Simulation summary

PdNi2AgSn2 in Cmmm, +1.6% biaxial strain in the (100) plane
functional: GGA-PBEsol
V/N: 17.7 A^3/atom

Co4NiPd3Si4 in I-42m
functional: r2SCAN meta-GGA
remark: doubtful
V/N: 13.3 A^3/atom

NiB in Cmcm
functional: TPSS
V/N: 7.9 A^3/atom
measured: volume 8.02 Å³/atom (diffraction)

MoV4W in F-43m
functional: OFR2
V/N: 14.0 A^3/atom

Fe2Mn2Ni in I4mm, uniaxial strain ε = -0.5% along [001]
functional: HSE06 hybrid DFT
V/N: 14.1 A^3/atom

CNNb2Ti6 in Fm-3m
functional: r2SCAN+SOC
V/N: 14.8 A^3/atom

CGe3Si2 in Imm2, at 20 GPa
functional: HSE06 hybrid DFT
V/N: 15.5 A^3/atom

AgCl6Ta in R-3, at 1 GPa
functional: PET-OMAD-S (machine-learned potential)
V/N: 23.1 A^3/atom

AlFeNiTi in F-43m
functional: mBEEF
V/N: 12.3 A^3/atom

GaIn3As4 in Pmn21
functional: r2SCAN meta-GGA
V/N: 26.9 A^3/atom

C3Ge8Sn in Pmm2
functional: PET-MAD-S 1.6 (machine-learned potential)
V/N: 18.1 A^3/atom

F6RbRhSr in P312
functional: r2SCAN-L
V/N: 17.3 A^3/atom

LiCO3 in R-3c
functional: r2SCAN meta-GGA
V/N: 9.5 A^3/atom

BiMg2S in R-3m
functional: DFT-LDA
V/N: 21.2 A^3/atom

OScTi in P4/nmm
functional: r2SCAN meta-GGA
V/N: 13.3 A^3/atom

CsF6KPb in P3m1, biaxially strained by -2% in the (0001) plane
functional: PBEsol+D3
V/N: 17.4 A^3/atom